Calculated properties

Within r2SCAN+SOC, Sc2GeSe [P63/mmc] is found to have a volume of 21.1 Å³ per atom.

hcp Fe was studied in revTPSS, where its volume equals 9.8 Å³ per atom. As measured, Fe (Im-3m) has a volume of 11.77 Å³/atom (300 K, diffraction).